Simulation summary

* VMnAlC [P-6m2, hexagonal]: r2SCAN density of states within about 0.4 eV of the Fermi energy 0.452 states/eV per atom, spin polarization near E<sub>F</sub> -12.08 %, largest on-site spin moment 2.559 μB
* Ti<sub>2</sub>TaNi<sub>2</sub>PdGe<sub>3</sub> [Amm2, orthorhombic]: rSCAN (remark: doubtful: the average over energy may be far from the value at the Fermi level itself, and can even change the other way) density of states within about 0.2 eV of the Fermi energy 0.472 states/eV per atom
* rubidium potassium iodide RbK5I6 [No. 12]: WC orientationally averaged effective hole mass (harmonic average) 0.996 m0
* ordered W<sub>0.5</sub>Mo<sub>0.5</sub>O<sub>3</sub> [P4/n, tetragonal], uniaxial strain ε = -0.75% along [100]: PBE lattice parameter c 8.169 Å, density 5.523 g/cm3, mean NN distance 1.820 Å, shortest bond length from W to its first coordination sphere 1.748 Å, distance from tungsten to the furthest atom in its first coordination sphere 1.916 Å, mean lateral strain ε<sub>lat</sub> 0.082 %
* Ge<sub>2</sub>InTaO<sub>6</sub> [P4/mmm, tetragonal]: r2SCAN+rVV10 m<sub>e</sub>* 0.28 m0
* titanium orthosilicate (TiSiO<sub>4</sub>) [P-6m2, hexagonal], uniaxial strain ε = +3% along [1-100]: r2SCAN lowest zone-centre optic mode frequency (negative when imaginary) -36.49 cm-1
* zirconium dioxide (ZrO<sub>2</sub>) [Pca2<sub>1</sub>, orthorhombic]: rigid-ion Morse (force field) cell volume per atom 11 Å³/atom [expt.: volume = 11.28 Å³/atom (diffraction)]
* Cd3S2Te [P3m1], -3% biaxial strain in the (0001) plane, other dimensions held: PBE lowest zone-centre optic mode frequency (negative when imaginary) 18.83 cm-1
* ZrSi<sub>2</sub>O<sub>6</sub> [C222, orthorhombic], using the GeSi<sub>2</sub>O<sub>6</sub> cell parameters: PBEsol orientationally averaged effective hole mass (harmonic average) 2.391 m0
* zinc-blende indium arsenide [F-43m, cubic], +1.5% (110) biaxial strain: r2SCAN energy relative to the unstrained structure 4.259 meV atom⁻¹, average in-plane stress (σ<sub>xx</sub> + σ<sub>yy</sub>)/2 (tensile > 0) 1.588 GPa
* VMoSe<sub>5</sub> [I4mm, tetragonal]: revPBE density of states within about 0.2 eV of the Fermi energy 0.677 states/eV per atom
* ordered Ge<sub>1.5</sub>Si<sub>1.5</sub>N<sub>4</sub> [Pm, monoclinic], +0.75% (001) biaxial strain: GLLB-SC theoretical E<sub>g</sub>^dir 5.154 eV
* HfSnS3Se [Cm], +1% biaxial strain in the (001) plane: PBE+D3(BJ) theoretical energy band gap 0.0 eV
* Sc<sub>2</sub>YN<sub>3</sub> [I4/mmm, tetragonal]: PET-OMat-S (machine-learned potential) (remark: without LO-TO splitting) highest optical phonon frequency at Γ 572 cm-1
* AsSbSe<sub>2</sub>Te, free-standing 2D crystal: r2SCAN+D4 CBM depth below vacuum 4.7 eV
* Cu<sub>3</sub>Sn [P-6m2, hexagonal]: LDA heat of formation 0.3 eV per atom [expt.: Cu3Sn (phase not stated): formation enthalpy = -8 kcal/mol (298 K)]
* Fe<sub>6</sub>AgNi [P-6m2, hexagonal]: PBEsol density of states within about 0.2 eV of the Fermi energy 1.519 states/eV per atom, spin polarization near E<sub>F</sub> 15.60 %, largest on-site spin moment 1.802 μB
* Zr<sub>6</sub>Fe<sub>16</sub>Si<sub>7</sub> [Fm-3m, cubic]: PBE cell volume per atom 13 Å³/atom
* α-GeTe [R3m]: PBEsol theoretical E<sub>g</sub>^dir 0.528 eV
* LaInN<sub>2</sub> [P4/mmm, tetragonal], under 3 GPa pressure: PBEsol+D3 cell volume per atom 15 Å³/atom
* Ba<sub>3</sub>Ti<sub>2</sub>SnO<sub>9</sub> [Cmmm, orthorhombic], uniaxial strain ε = -1.2% along [100]: r2SCAN energy relative to the unstrained structure 1.713 meV atom⁻¹, stress along the uniaxial loading direction (positive for tension) -3.489 GPa
* GaAl<sub>2</sub>Sb<sub>3</sub> [P3m1, trigonal], uniaxial strain ε = -1.2% along [0001]: PBE cell volume per atom 30 Å³/atom
* BaSrSnTiO<sub>6</sub> [Pmmm, orthorhombic]: SevenNet-0 (machine-learned potential) arithmetic mean of the Voigt and Reuss shear moduli 89.79 GPa, polycrystalline Young's modulus (Hill) 225.2 GPa
* Sc<sub>2</sub>GaN<sub>3</sub> [P-3m1, trigonal], +1% (0001) biaxial strain: GW (G0W0@PBE) theoretical E<sub>g</sub>^dir 3.064 eV
* Fe<sub>3</sub>Co<sub>2</sub>Ni [P4/mmm, tetragonal]: PET-OMat-S (machine-learned potential) cell volume per atom 11 Å³/atom
* Ti<sub>3</sub>Nb<sub>3</sub>Al<sub>2</sub>C<sub>4</sub> [P-3m1, trigonal]: SevenNet-l3i5 (machine-learned potential) heat of formation -0.7 eV per atom
* Ti3Co3Ge2Si [P-6]: r2SCAN lattice constant a 6.057 Å, lattice parameter c 3.750 Å, density 6.883 g/cm3, mean NN distance 2.405 Å, shortest bond length from Si to its first coordination sphere 2.295 Å, distance from silicon to the furthest atom in its first coordination sphere 2.569 Å
* barium selenide (BaSe) [Fm-3m, cubic], using the BaTe cell parameters: PBE compression modulus 15 GPa [expt.: unstrained BaSe (NaCl type, Fm-3m): bulk modulus = 36 GPa (mean cation polyhedral modulus, equals crystal's by symmetry)]
* normal spinel copper(II) gallate: HSE06 largest on-site spin moment 0.641 μB
* niobium arsenide (NbAs) [I4<sub>1</sub>md, tetragonal], using the NbP cell parameters: MACE-MPA-0 (machine-learned potential) C<sub>44</sub> 116.3 GPa, polycrystalline Poisson's ratio ν (Hill average) 0.332, longitudinal sound speed in the polycrystalline material 7.608 km/s, speed of sound (shear waves, polycrystal) 3.815 km/s, Debye temperature from elastic constants 510.4 K [expt.: unstrained NbAs (Weyl semimetal phase, I41md): Debye temperature = 450 K (single crystal, calorimetric, thermal relaxation calorimetry)]
* B3N2P [Imm2]: MACE-MPA-0 (machine-learned potential) lowest zone-centre optic mode frequency (negative when imaginary) 273.4 cm-1
* Cd2AsCl [R-3m]: PBE cell volume per atom 25 Å³/atom